Within PBE0@PBE, a neutral O monovacancy (next to 2 Mg and 2 Zn) in ZnMgO2 [Ima2, No. 46] (32-atom supercell) is found to have a theoretical largest energy gap near the Fermi level of 3.134 eV and a theoretical ε(lowest unoccupied) − ε(highest occupied) of 3.134 eV. As measured, ZnMgO2 (alloy, P63mc) has a band gap of 4.5 eV (film).